Calculated properties

| compound | space group | system | functional | theoretical smallest valence-to-conduction band gap at the same k-point [eV] | lab value |
|---|---|---|---|---|---|
| Al3AsPSb | No. 8 | - | evGW0@r2SCAN | 1.711 | - |
| La2NaTe4Tl | No. 10 | - | GGA-PBEsol | 1.261 | - |
| Mg2O3Sr | No. 71 | - | WC | 3.191 | - |
| H2HfS | No. 160 | - | HSE | 1.186 | - |
| O5SbV | No. 15 | - | HSE | 3.615 | - |
| LaPbO2Br | I4mm | +2% biaxial strain in the (001) plane, other dimensions held | mTASK | 4.975 | - |
| 2H-tin(IV) sulfide | No. 164 | pressurized to 3 GPa | HSE06+D3(BJ) | 2.809 | SnS2 (P-3m1) at ambient pressure: smallest direct gap 2.88 eV (optical measurement) |
| C2SiTi | No. 115 | pressurized to 3 GPa | r2SCANh | 1.499 | - |
| MgBeGe2As4 | I-4 | on the lattice of MgBeSi2As4 | r2SCAN+rVV10+SOC | 1.188 | - |
| Al2CO | P-4m2 | -2% biaxial strain in the (001) plane | mBJ | 2.189 | - |
| ceria (CeO2) | Fm-3m | -0.75% uniaxial strain along [001] | GGA-PBEsol | 2.054 | unstrained CeO2 (cubic fluorite, Fm-3m): smallest direct gap 3.27 eV (powder, UV-vis absorption) |
| iodyl fluoride | No. 9 | +3% biaxial strain parallel to (010) | QSGW | 5.051 | - |